Calculated properties

At the HSE06 level, Ag₂SiS₃ [C2/c, No. 15] shows an electronic permittivity of 5.94, a refractive index of 2.44, a birefringence of 0.309, a reflectance below the gap of 0.175 and an electronic polarisability of 19.0 Å³ per formula unit.
According to HSE06, Ba₈SrB₆N₁₂ [Pm-3m, No. 221] has an electronic permittivity of 3.95, a refractive index of 1.99, a birefringence of 0.000, a reflectance below the gap of 0.109 and an electronic polarisability of 60.0 Å³ per formula unit.
At the r²SCAN+U and HSE06 level, ZnMn(SeO₄)₂ [I-4m2, No. 119] shows an electronic permittivity of 3.34, a refractive index of 1.83, a birefringence of 0.114, a reflectance below the gap of 0.086, an electronic polarisability of 14.9 Å³ per formula unit and a highest polar longitudinal frequency of 942 cm-1.
According to r2SCAN, MgBeSe₂ [Cm, No. 8] has an electronic permittivity of 4.94, an ionic permittivity of 2.72, a refractive index of 2.22, a birefringence of 0.012, a reflectance below the gap of 0.144 and an electronic polarisability of 11.6 Å³ per formula unit.
According to HSE06, Cs₄IrO₄ [C2/m, No. 12] has an electronic permittivity of 3.54, a refractive index of 1.88, a birefringence of 0.219, a reflectance below the gap of 0.094 and an electronic polarisability of 24.5 Å³ per formula unit.
At the r²SCAN+U and HSE06 level, FeAl₂O₄ [I4₁/amd, No. 141] shows an electronic permittivity of 3.33, an ionic permittivity of 7.83, a refractive index of 1.83, a birefringence of 0.045, a reflectance below the gap of 0.085 and an electronic polarisability of 7.07 Å³ per formula unit. In the lab, FeAl2O4 (hercynite, Fd-3m) shows a refractive index of 1.8 (at 589 nm, approximate value).
At the r2SCAN level, La₂InRhO₆ [P2₁/c, No. 14] shows an electronic permittivity of 5.60, an ionic permittivity of 14.2, a refractive index of 2.37, a birefringence of 0.037, a reflectance below the gap of 0.165 and an electronic polarisability of 19.2 Å³ per formula unit.
At the HSE06 level, CaBi₂F₁₂ [P-1, No. 2] shows an electronic permittivity of 2.25, a refractive index of 1.50, a birefringence of 0.014, a reflectance below the gap of 0.040 and an electronic polarisability of 15.5 Å³ per formula unit.
According to HSE06, Co5FeS8 [F-43m] has an electronic permittivity of 11.9, a refractive index of 3.45, a birefringence of 0.000, a reflectance below the gap of 0.303 and an electronic polarisability of 39.9 Å³ per formula unit.
At the r2SCAN level, HfSnO₄ [Cmmm, No. 65] shows an electronic permittivity of 4.18, an ionic permittivity of 12.2, a refractive index of 2.04, a birefringence of 0.131, a reflectance below the gap of 0.118 and an electronic polarisability of 9.10 Å³ per formula unit.
According to r²SCAN+U and HSE06, AgMgCrF6 [P-31c] has an electronic permittivity of 2.25, an ionic permittivity of 3.00, a refractive index of 1.50, a birefringence of 0.021, a reflectance below the gap of 0.040 and an electronic polarisability of 8.52 Å³ per formula unit.
According to r2SCAN, KSmHP3O10 [P-1] has an electronic permittivity of 2.55, an ionic permittivity of 4.40, a refractive index of 1.60, a birefringence of 0.040, a reflectance below the gap of 0.053 and an electronic polarisability of 17.2 Å³ per formula unit.
At the r2SCAN level, TeO2 [C2] shows an electronic permittivity of 4.49, an ionic permittivity of 12.9, a refractive index of 2.12, a birefringence of 0.373, a reflectance below the gap of 0.129 and an electronic polarisability of 6.13 Å³ per formula unit. In experiments on TeO2 (alpha, tetragonal paratellurite, P41212), the electronic permittivity is 5.38 (single crystal, along c, 300 K, FT-IR reflectance). In experiments on TeO2 (phase not stated), the refractive index is 2.26 (at 633 nm, circularly polarised light). In experiments on TeO2 (tellurite, Pbca), the size of the birefringence is 0.35 (single crystal, at 671 nm).
At the r2SCAN level, La₄Ti₃O₁₂ [R-3, No. 148] shows an electronic permittivity of 5.50, an ionic permittivity of 53.1, a refractive index of 2.35, a birefringence of 0.151, a reflectance below the gap of 0.162 and an electronic polarisability of 33.5 Å³ per formula unit.
According to HSE06, AgScS2 [P-3m1] has an electronic permittivity of 7.69, a refractive index of 2.77, a birefringence of 0.009, a reflectance below the gap of 0.221 and an electronic polarisability of 12.7 Å³ per formula unit.
At the r2SCAN level, CaZn₂WN₄ [Pmn2₁, No. 31] shows an electronic permittivity of 5.89, an ionic permittivity of 6.52, a refractive index of 2.43, a birefringence of 0.037, a reflectance below the gap of 0.173 and an electronic polarisability of 16.0 Å³ per formula unit.